[GGA-PBEsol] CrVO3 (R3c) (remark: not the ground state): volume = 9.8 Å^3/atom
[GGA-PBE] TiW2 (Fmmm): formation energy per atom = -0.01 eV per atom
[AM05] Ge7Si5 (Cm), neutral Si vacancy (site 4 of 5), 36-atom cell: theoretical HOMO-LUMO energy gap ΔEHL = 0.000 eV
[rev-vdW-DF2] MoTaS2Se2 (P3m1), As substituting for S (next to 3 Ta), 1 in 8: D(E) averaged from about 0.4 eV below to about 0.4 eV above EF = 0.379 states/eV per atom
[GGA-PBE] NiSbSe (P213), neutral Ni-on-Se antisite, 24-atom cell: D(E) averaged from about 0.4 eV below to about 0.4 eV above EF = 0.536 states/eV per atom
[PBE+D3(BJ)] Pt3S2Se4 (P-3m1), neutral Se-on-Pt antisite (next to 3 S and 3 Se), 36-atom cell: mean outward displacement of first-shell atoms from the defect site = 0.135 Å, maximum atomic displacement in the host lattice = 0.175 Å
[PBE+D3(BJ)] ordered In0.75Ga0.25Se (Cm), free-standing 2D crystal, 1 layer thick (remark: doubtful): E_vac − E_CBM = 4.29 eV
[GGA-PBEsol] NaFeO2 (P41212), Mn substituting for Fe, 1 in 8: theoretical max. energy gap near EF = 0.468 eV, theoretical HOMO-LUMO energy gap ΔEHL = 0.283 eV
[DFT-LDA] (100) FeCoNi surface (Imm2), 4.8-Å-thick slab (remark: doubtful): total magnetic moment per atom = 1.66 μB/atom
[r²SCAN] (100) KMgBi surface (P4/nmm), 4.9-Å-thick slab: E_vac − E_CBM = 2.01 eV
[GGA-PBE] Hf5CN4 (R-3m), neutral N vacancy (site 1 of 2), 30-atom cell: D(E) averaged from about 0.4 eV below to about 0.4 eV above EF = 0.285 states/eV per atom
[GGA-PBEsol] LuNi2B2C (lutetium nickel borocarbide) (I4/mmm), (100)-oriented surface, 7.0-Å-thick slab (remark: doubtful: it includes the strain energy of another functional's geometry): surface formation energy = 2.73 J/m²
[GGA-PBE] RuCoNiAl3 (P3m1), Pd atom occupying a Ru lattice site, doped with 16.7% palladium: D(E) averaged from about 0.4 eV below to about 0.4 eV above EF = 0.481 states/eV per atom, spin polarization near the Fermi level = 3.22 %, total magnetic moment per cell = 0.923 μ_B, max. atomic spin moment ms = 0.128 μ_B
[r2SCAN+D3(BJ)] ordered In0.8Al0.2P (I-4), Te atom occupying a P lattice site (next to 4 In), sublattice concentration 1/15 (remark: doubtful: it includes the strain energy of another functional's geometry): substitutional energy = 1.32 eV
[r²SCAN] Sr2NbTiO6 (P4/mmm), neutral missing O atom (next to 1 Nb and 1 Ti), simulation box of 30 atoms: mean outward displacement of first-shell atoms from the defect site = -0.053 Å, maximum atomic displacement in the host lattice = 0.138 Å
[r²SCAN] B2 MgAg (Pm-3m): volume = 18.0 Å^3/atom; vs experiment: volume 17.64 Å³/atom (diffraction)
[DFT-LDA] (10-10) wurtzite magnesium telluride surface, 8.0-Å-thick slab: theoretical electronic band gap = 2.32 eV; vs experiment: bulk MgTe (β, wurtzite, P63mc): band gap 3.49 eV (direct)
[PBE+D3(BJ)] ZrSnS4 (P2/m) (remark: without LO-TO splitting): highest-frequency Γ mode without LO–TO splitting = 328 cm-1
[GGA-PBE] (001) NaSi2 surface (P4132), 8.0-Å-thick slab: vacuum work function = 2.95 eV
[GGA-PBE] TiGe2 (titanium digermanide), film with its surfaces parallel to the (001) planes, roughly 11 Å in thickness, outermost Ti sites occupied by Si: vacuum work function = 4.65 eV
[MACE-MPA-0 (machine-learned potential)] Li18SbAs5 (P-62m): shear modulus (VRH average) = 30.05 GPa, VRH Young's modulus = 70.50 GPa, largest normal-mode wavenumber at the simulation cell's Brillouin-zone center = 462.6 cm-1, mixing enthalpy with respect to P63/mmc Li3Sb and P63/mmc Li3As = 7.181 meV atom⁻¹
[r²SCAN] Mg2TiGeO6 (R3), neutral Cu interstitial, 40-atom cell: total magnetic moment per cell = 1 μ_B, max. atomic spin moment ms = 0.381 μ_B
[PET-OMat-S (machine-learned potential)] L12 FeNi3: shear modulus (VRH average) = 95.16 GPa, VRH Young's modulus = 238.5 GPa, Poisson's ratio (Hill) = 0.253, polycrystalline P-wave velocity = 5.739 km s⁻¹, polycrystalline shear wave velocity = 3.298 km s⁻¹, Debye temperature derived from elastic moduli = 490.3 K; vs experiment: FeNi3 (phase not stated): Debye temperature 400 K (calorimetric, approximate value, specific heat)
[PET-OMat-S (machine-learned potential)] InAuCuSb (P3m1): compression modulus = 79 GPa